Computed values

* Al2SiCN2 [Cmc2_1]: HSE06 formation energy -1.06 eV per atom
* GeTe3 [P-3m1], (11-21) surface: r2SCAN+rVV10 surface energy 0.31 J/m²
* Tl4TiO4 [P42/n]: r2SCAN+rVV10 shear modulus 5.3 GPa, Young's modulus 14.7 GPa
* ZnSeO4 [Pnma]: r2SCAN+rVV10 density-of-states mass of the electrons 0.43 mₑ, density-of-states mass of the holes 5.06 mₑ, electrons' least distance to the next band, among the states near their edge 1.67 eV, electron mass in the lightest direction 0.38 mₑ, electron mass in the heaviest direction 0.50 mₑ, distance from the electrons' edge to the other spin's 0.00 eV
* Ni3Rh2AgGa4Bi [P4/nmm]: r2SCAN net magnetic moment 0.00 μB per atom
* Cs2NaTaSe4 (0 1 3) surface [Fddd]: r2SCAN+rVV10 surface energy 0.23 J/m²
* CaGe [P21/c], elements: metals: r2SCAN energy of the cheapest swap of two unlike atoms 3.17 eV
* Mn3Nb8O16 [Cm], neutral O vacancy defect (Vac_O), under oxygen-rich conditions: r2SCAN formation energy 5.34 eV
* La3GaO [Pm-3m]: r2SCAN volume 25.1 Å³ per atom
* HgAl2S4 [I-4]: an optimally tuned hybrid with spin-orbit coupling calculated band gap 3.86 eV
* Ce2HfO5 [Pnma]: HSE06 calculated band gap 3.10 eV
* NaBaBi [P-62m]: r2SCAN volume 37.2 Å³ per atom [experimental value: volume 36.16 Å³/atom (diffraction)]
* BeHf4Zr2Cl12 [P-1]: r2SCAN+rVV10 volume 24.4 Å³ per atom
* clinopyroxene CaMgGe2O6: r2SCAN shear modulus 59 GPa, Young's modulus 149 GPa
* SrCa(O2)2 [P21/c]: HSEsol calculated least direct gap 5.39 eV, calculated band gap with spin-orbit coupling 5.39 eV, density 4.07 g/cm³, energy above competing phases 7 meV/atom
* ZnBe(CN2)2 [I2_12_12_1]: r2SCAN shear modulus 35 GPa, Young's modulus 93 GPa
* Zr4CoNi3Ge4 [P-43m]: r2SCAN formation energy -0.77 eV per atom
* AgPd7O12 [P2/m]: r2SCAN volume 11.4 Å³ per atom
* ThCo3 [Cmcm], non-spin-polarized: r2SCAN formation energy 0.24 eV per atom
* KGdH4 [Pnma]: r2SCAN density 4.05 g/cm³, cohesive energy 2.90 eV/atom
* Pt3Bi2Sb [Cmcm]: PBEsol density 14.19 g/cm³, states at Fermi level 0.46 per eV per atom
* Tm3Pd3Ga8 [Immm]: r2SCAN formation energy -0.76 eV per atom
* NaCa2YO4 [I-42m]: HSE06 calculated band gap 5.46 eV
* Cs2Li4O3 [I4/mmm]: G0W0@r2SCAN (with r2SCAN's spin-orbit coupling added) calculated least direct gap by G0W0 with spin-orbit coupling 4.15 eV, calculated excess of the least direct gap over the band gap by G0W0 with spin-orbit coupling 0.02 eV
* (NH4)4KMgZn6In2F21 [P1]: HSE06 calculated band gap 4.69 eV
* Ti4Ge4BiSb3 [P4/nmm]: r2SCAN density 7.64 g/cm³, energy above competing phases 48 meV/atom, cohesive energy 4.08 eV/atom, states at Fermi level 0.42 per eV per atom
* RbSn12Te12I [R-3]: r2SCAN+rVV10 bulk modulus 33 GPa
* α-LiVO(PO4): r2SCAN+U density 3.31 g/cm³, energy above competing phases 11 meV/atom
* wurtzite BeTe (10-10) surface, against: CdTe: HSE06, as a correction to r2SCAN+rVV10 ionisation energy by HSE06 5.56 eV, electron affinity by HSE06 2.65 eV
* Pd8B [Fm-3m]: r2SCAN net magnetic moment 0.00 μB per atom
* blue gold (AuIn2), H in an interstitial position (H_i): r2SCAN (remark: in a cell of 12 atoms) binding energy of one added H atom -0.94 eV, volume that one added H atom takes up 8.8 Å³
* Mg29O28 [P4/mmm]: r2SCAN formation energy -2.82 eV per atom